DFT results

[HSEsol] Al1 Mg1 Y4 Zn2(10-10) surface (R-3m), slab thickness = 4.4 Å (remark: doubtful: it includes the strain energy of another functional's geometry): specific surface energy = 1.26 J/m²
[HSE06] TlCl (Fm-3m): unit-cell edge length a = 6.512 Å, ρ_calc = 5.768 g/cm³, average distance from each atom to its closest neighbor = 3.256 Å, shortest interatomic distance = 3.256 Å [measured: density 6.37 g/cm³ (NaCl structure); TlCl (Fm-3m): a = 6.3 Å (film)]